Simulation summary

## Bi2SeS2 (space group Pnma), temperature: 300
derived from AMSET without the carriers' screening of phonons (r²SCAN's bands fitted to HSE06's, with spin-orbit coupling), and from the phonons' Boltzmann equation (r²SCAN+rVV10) results
peak figure of merit with electrons at 600 K for the lattice scaled from 300 K: 0.304

## Gd5Y3O12 (space group I212121)
r²SCAN results
remark: without scattering by spins
lattice thermal conductivity along a at 300 K by the Boltzmann equation in r2SCAN: 9.86 W/(m K)
lattice thermal conductivity along b at 300 K by the Boltzmann equation in r2SCAN: 9.88 W/(m K)
lattice thermal conductivity along c at 300 K by the Boltzmann equation in r2SCAN: 9.53 W/(m K)
mean lattice thermal conductivity with one isotope of each element at 300 K by the Boltzmann equation in r2SCAN: 9.81 W/(m K)
lattice thermal conductivity in its best direction at 300 K by the Boltzmann equation in r2SCAN: 9.88 W/(m K)

## Ta2SnC (space group P63/mmc)
r²SCAN results
bulk modulus: 187 GPa

## LaNdTe3 (space group Pnma)
r²SCAN+rVV10 results
lattice thermal conductivity in its best direction at 300 K by the Boltzmann equation in r2SCAN: 2.17 W/(m K)

## lithium iron orthosilicate (space group Pmn21), transition: Néel
HSE06 fit to orders results
Curie-Weiss temperature by the fit to orders in HSE06: -20 K
experiment: Curie-Weiss temperature -93.5 K (Pmn21)

## cubic BaSnO3 (space group Pm-3m)
r²SCANh results
formation energy: -2.5 eV per atom

## Ac2Ge2Te(01-18) (space group R-3m)
r²SCAN+D4 results
surface energy: 0.9 J/m²

## antiperovskite La3InN
r²SCAN results
volume: 27 Å³ per atom
experiment: volume 26.96 Å³/atom (diffraction)

## SrRh5As2 (space group Immm)
r²SCAN results
formation energy: -0.6 eV per atom

## Mg3ZnTe4 (space group P-43m)
Boltzmann equation in r²SCAN+rVV10 results
share of the lattice thermal conductivity that is tunnelling between modes at 300 K by the Boltzmann equation in r2SCAN: 1.48 %
ratio of the best direction's lattice thermal conductivity to the worst's at 300 K by the Boltzmann equation in r2SCAN: 1.00
lattice thermal conductivity in its worst direction at 300 K by the Boltzmann equation in r2SCAN: 11.02 W/(m K)
mean width of the phonons, as a share of their frequency, at 300 K by the Boltzmann equation in r2SCAN: 0.98 %
mean lattice thermal conductivity in r2SCAN with dispersion forces at 300 K: 11.0 W/(m K)

## orthorhombic perovskite calcium titanium trioxide
r²SCAN results
density: 4.05 g/cm³
energy above competing phases: -32 meV/atom
cohesive energy: 6.51 eV/atom
experiment: density 4 g/cm³

## bismuth oxysulphide (space group Pnnm)
r²SCAN results
formation energy: -1.0 eV per atom